Calculated properties

[r2SCAN+rVV10] PtBr4 (platinum tetrabromide) (P2/c): enthalpy of formation = -0.3 eV/atom; vs experimental value: PtBr4 (Pbca): formation enthalpy = -156.5 kJ/mol (298 K)
[r2SCAN+rVV10] HPOF2 (Pnma): magnetization M = 0.0 μB per atom
[r2SCAN] SrGa2 (strontium digallide) (P6/mmm): K0 = 47 GPa
[r2SCAN] SnPt2Mg2 (P4/mbm): crystallographic density Dx = 10.47 g/cm³, cohesive energy per atom = 4.27 eV/atom, density of states at the Fermi level = 0.344 per eV per atom
[r2SCAN+rVV10] TiSbTe2 (R-3m): mean atomic volume = 29 Å^3/atom
[r2SCAN] Li3Cu3V2O8 (Pm): high-frequency dielectric constant ε∞ (r2SCAN) = 6.23
[r2SCAN] LiMg5Mn2Se8 (I-4m2): mean atomic volume = 26 Å^3/atom
[r2SCAN] PdAgO3 (Cmmm): crystallographic density Dx = 7.40 g/cm³, formation energy ΔEcp relative to the most competing phases = 12 meV per atom, cohesive energy per atom = 3.46 eV/atom, density of states at the Fermi level = 0.41 per eV per atom
[r2SCAN] Y2H3 (F-43m): enthalpy of formation = -0.7 eV/atom
[PBEsol, fully quasi-harmonic] Rh2KGeP (Pnma): average linear CTE at 300 K from full quasi-harmonic PBEsol calculations = 20.7 ×10⁻⁶ K⁻¹
[r2SCAN] K3Mn2P2F (P4/nmm): enthalpy of formation = -1.2 eV/atom
[r2SCAN with independent particles and HSE06's gap, where absorption reaches 1 per μm] EuSO4 (europium(II) sulfate) (I41/a), gap: HSE06, wavelength: 589, thickness: 500: absorption onset (α = 1 μm⁻¹) = 4.44 eV
[r2SCAN+U] CoFeAs2O8 (P-4): crystallographic density Dx = 3.17 g/cm³
[r2SCAN] AuAgY2 (Fm-3m): shear modulus of elasticity = 33 GPa, E = 87 GPa
[r2SCAN+rVV10] VMn2NiO6 (R3): enthalpy of formation = -2.1 eV/atom
[r2SCAN] Au7P10I (P-31m): crystallographic density Dx = 8.03 g/cm³, formation energy ΔEcp relative to the most competing phases = -33 meV per atom, cohesive energy per atom = 3.47 eV/atom
[r2SCAN+D4] IrTeI (Pmmn): enthalpy of formation = -0.2 eV/atom
[PBE] Mo3Be2N4 (P-3m1): enthalpy of formation = -0.5 eV/atom
[PBE] CuCsS (Cmcm): crystallographic density Dx = 3.25 g/cm³, cohesive energy per atom = 3.20 eV/atom
[r2SCAN+D4] P2NH3I4 (P1): enthalpy of formation = -0.1 eV/atom
[PBE] monoclinic sodium hexafluorovanadate(III): crystallographic density Dx = 2.96 g/cm³, formation energy ΔEcp relative to the most competing phases = -16 meV per atom, cohesive energy per atom = 4.40 eV/atom; vs experimental value: density = 3.09 g/cm³ (cryolite, powder)
[PBE] AlLiK4S4 (I222): mean atomic volume = 27 Å^3/atom
[r2SCAN] TiZrB4 (P6/mmm): fully quasi-harmonic mean linear thermal expansivity at T = 300 K computed with r2SCAN = 5.2 ×10⁻⁶ K⁻¹, percentage of the positive CTE contribution offset by negative-Grüneisen modes at 300 K (r2SCAN) = 0.0 %
[r2SCAN] SnAg2Na2 (Fdd2): crystallographic density Dx = 5.01 g/cm³, cohesive energy per atom = 2.37 eV/atom
[r2SCAN] ScNaSe2 (Cmmm): high-frequency dielectric constant ε∞ (r2SCAN) = 6.53
[PBE] AgCrP2S6 (P2/c): mean atomic volume = 24 Å^3/atom; vs experimental value: volume = 20.25 Å³/atom (293 K, diffraction)
[r2SCAN] Be2Mn3W3B (P-62m): mean atomic volume = 11 Å^3/atom
[r2SCAN] GaBeFe2 (I4/mmm): max. atomic moment = 2.65 μ_B, magnetization = 0.00 T, Fermi-level spin polarization magnitude = 0.0 %, magnetic energy difference ΔE = E_other − EFM (lowest-energy other order) = -48 meV per magnetic atom
[r2SCAN+rVV10 fit to orders] FeAgK2Br6 (P21/c), transition: Néel: Weiss constant from a fit to ordered spin states = -264 K, magnon bandwidth from energy mapping = 20 meV, spin-wave velocity vsw from exchange constants fitted to different magnetic orders = 15.5 km/s
[r2SCAN] NiKCsAs2 (Cmcm): enthalpy of formation = -0.6 eV/atom
[HSE06] NbBr5 (niobium pentabromide) (P-1): computed smallest direct gap = 2.55 eV
[DD-r2SCANH with spin-orbit coupling] Ba2NI (R-3m): minimum direct energy gap less the fundamental gap with the dielectric-dependent hybrid DD-r²SCANH = 0.00 eV